compound & space group & case & measured & method & result \\
\hline
monoclinic CaDy3WMn3B16 & Pm & - & - & r²SCAN & density 7.37 g/cm³; energy above competing phases 19 meV/atom; states at Fermi level 0.17 per eV per atom \\
cubic Nd7ThB48 (neodymium thorium boride) & Pm-3m & - & - & r²SCAN, from the optical spectrum & plasma energy of the free electrons 5.38 eV \\
tetragonal LaTe2 (lanthanum telluride) & P4/nmm & - & volume 31.74 Å³/atom (diffraction) & r²SCAN+rVV10 & volume 31.8 Å³ per atom \\
tetragonal MoGeSi & P4/nmm & - & - & r²SCAN & formation energy -0.27 eV per atom \\
rhombohedral HoTaC2 (holmium tantalum carbide) & R-3m & (10-14) surface plane & - & r²SCAN & work function 3.80 eV \\
(100) orthorhombic LaGaO3 surface & Pnma & - & - & r²SCAN & surface energy 1.31 J/m² \\
Cu3SiS4 & I-42m & - & - & r²SCAN & volume 17.4 Å³ per atom \\
monoclinic VBO4 & P2/c & - & - & HSE06 & calculated band gap 4.55 eV \\
rock-salt SnAs & Fm-3m & - & - & r²SCAN+rVV10 & formation energy -0.09 eV per atom \\
rhombohedral Sc2PdB3C3Bi & R3 & - & - & r²SCAN & bulk modulus 112 GPa \\
2H-WS2 & - & - & formation enthalpy -62 kcal/mol (298 K) & optB86b-vdW & formation energy -0.89 eV per atom \\
tetragonal Hg2CdZnTe4 (mercury cadmium zinc telluride) & I-42m & - & - & r²SCAN+rVV10 & net magnetic moment 0.00 μB per atom \\